{"formula": "γ-tellurium(IV) oxide", "xc": "ωB97X", "calculated widest gap near the Fermi level [eV]": 9.098, "calculated gap between filled and empty levels [eV]": 9.098, "lab value": "TeO2 (P43212): band gap 3.69 eV (powder, 295 K, diffuse reflectance)"}
{"formula": "La6SnBi", "sg": "P4/mmm", "case": "neutral Bi-on-La antisite (next to 2 Bi, 8 La and 2 Sn), 32-atom cell, from the pure elements", "xc": "r2SCAN-L", "remark": "doubtful: it includes the strain energy of another functional's geometry", "formation energy [eV]": -1.1}
{"formula": "monoclinic scandium copper selenide ScCuSe₂", "sg": "P2/m, No. 10", "xc": "GW (G0W0@r2SCAN)", "calculated widest gap near the Fermi level [eV]": 1.036, "calculated gap between filled and empty levels [eV]": 1.036}
{"formula": "orthorhombic Nb-Mo-Ru compound Nb₆Mo₅Ru", "sg": "Immm, No. 71", "xc": "r2SCAN+D3(BJ)-ATM", "formation energy [eV per atom]": -0.2}
{"formula": "triclinic Y-Zr-Ti-Ir compound YZr₅Ti₆Ir₆", "sg": "P1̄, No. 2", "case": "large pair separation", "xc": "HSE", "density of states within about 0.4 eV of the Fermi level [states/eV per atom]": 0.571}
{"formula": "(100)-oriented orthorhombic Ga₃N₂P surface", "sg": "Imm2, No. 44", "case": "slab thickness = 10.2 Å", "xc": "r²SCAN", "ionization potential [eV]": 5.6}
{"formula": "(110)-oriented orthorhombic yttrium aluminum carbide YAlC surface", "sg": "Cmcm, No. 63", "case": "slab thickness = 9.7 Å", "xc": "GGA-PBEsol", "work function [eV]": 3.3}
{"formula": "(112̄0)-oriented hexagonal Zr₄C₂SbS surface", "sg": "P6̄m2, No. 187", "case": "slab thickness = 8.5 Å", "xc": "r²SCAN", "density of states within about 0.2 eV of the Fermi level [states/eV per atom]": 0.497}
{"formula": "pyrite iridium dioxide", "case": "As-on-O substitution (As_O), on 1 of 16 sublattice sites", "xc": "vdW-DF", "remark": "doubtful: it includes the strain energy of another functional's geometry", "substitution energy [eV]": 3.8}
{"formula": "(101̄0)-oriented trigonal Fe-Ga-Al compound Fe₇GaAl₄ surface", "sg": "P3̄m1, No. 164", "case": "slab thickness = 3.5 Å", "xc": "HSE", "remark": "doubtful: it includes the strain energy of another functional's geometry", "surface energy [J/m²]": 1.9}
{"formula": "1T-silicon ditelluride", "sg": "P3̄m1, No. 164", "case": "Nb-on-Si substitution (Nb_Si), on 1 of 18 sublattice sites", "xc": "r²SCAN", "remark": "doubtful", "density of states within about 0.4 eV of the Fermi level [states/eV per atom]": 0.363}
{"formula": "hexagonal Zr-Ti-Al compound Zr₂TiAl₃", "sg": "P6₃/mmc, No. 194", "xc": "GGA-PBEsol", "density of states within about 0.4 eV of the Fermi level [states/eV per atom]": 0.944}
{"formula": "cubic Mg-Hf-Pt-Pd compound MgHfPtPd", "sg": "F4̄3m, No. 216", "case": "neutral Hf antisite on the Pt site (Hf_Pt), vs. pure elements, 32 atoms/cell", "xc": "DFT-LDA", "remark": "doubtful: it includes the strain energy of another functional's geometry", "formation energy [eV]": 3.3}
{"formula": "(112̄0)-oriented hexagonal Mo-Ru-Ni compound Mo₂Ru₃Ni surface", "sg": "P6̄m2, No. 187", "case": "slab thickness = 4.1 Å", "xc": "GGA-PBEsol", "mean distance to the nearest neighbour [Å]": 2.474, "distance between the film's outermost nuclei [Å]": 2.601, "shortest distance between two atoms [Å]": 2.191}
{"formula": "tetragonal Ba₄PBiO", "sg": "I4mm, No. 107", "case": "Se-on-Bi substitution (Se_Bi), on 1 of 5 sublattice sites", "xc": "DFT-LDA", "remark": "doubtful: it includes the strain energy of another functional's geometry", "substitution energy [eV]": -1.2}
{"formula": "monoclinic barium silver antimonide BaAg₃Sb₂", "sg": "C2/m, No. 12", "xc": "GGA-PBEsol", "elastic Debye temperature [K]": 183.1}
{"formula": "indium gallium telluride InGaTe₂", "case": "Ni-on-In substitution (Ni_In) in a sheet, on 1 of 9 sublattice sites", "xc": "HSE", "remark": "doubtful", "calculated widest gap near the Fermi level [eV]": 0.462, "calculated gap between filled and empty levels [eV]": 0.462, "net spin moment of the cell [μB]": 3}
{"formula": "tetragonal Sc-Hf-Zr-Ti compound Sc₂HfZr₄Ti", "sg": "P4/mmm, No. 123", "case": "neutral vacancy on the Sc sublattice (V_Sc) (next to 4 Hf and 8 Zr), vs. pure elements, 32 atoms/cell", "xc": "HSE", "remark": "doubtful: it includes the strain energy of another functional's geometry", "formation energy [eV]": 2.4}
{"formula": "paramelaconite (Cu₄O₃)", "case": "W-on-Cu substitution (W_Cu) (4-fold site), on 1 of 16 sublattice sites", "xc": "HSE", "density of states within about 0.4 eV of the Fermi level [states/eV per atom]": 0.122, "spin polarisation near the Fermi level [%]": -70.49, "net spin moment of the cell [μB]": 5, "largest spin moment on one atom [μB]": 0.730}
{"formula": "RbScS2", "sg": "R-3m", "case": "(11-20) surface, 11.4 Å film", "xc": "HISS", "calculated band gap [eV]": 3.4}
{"formula": "(110)-oriented orthorhombic Zr-Ag-Al compound ZrAgAl surface", "sg": "Cmcm, No. 63", "case": "slab thickness = 9.1 Å", "xc": "HISS", "calculated band gap [eV]": 0.0}
{"formula": "Pt6Ni5P", "sg": "Immm", "case": "(001) surface, 11.5 Å film", "xc": "r2SCAN+rVV10", "net magnetic moment [μB per atom]": 0.5}
{"formula": "Ca5InSi2", "sg": "Fmmm", "case": "neutral Si vacancy, 32-atom cell", "xc": "HSE", "density of states within about 0.4 eV of the Fermi level [states/eV per atom]": 0.407}
{"formula": "beta-PtAl", "xc": "PET-OMat-S (machine-learned potential)", "shear modulus (Hill average) [GPa]": 31.22, "Young's modulus (Hill average) [GPa]": 88.60, "elastic constant C11 [GPa]": 191.5, "elastic constant C12 [GPa]": 176.8, "elastic constant C44 [GPa]": 72.56, "Poisson's ratio (Hill average)": 0.419}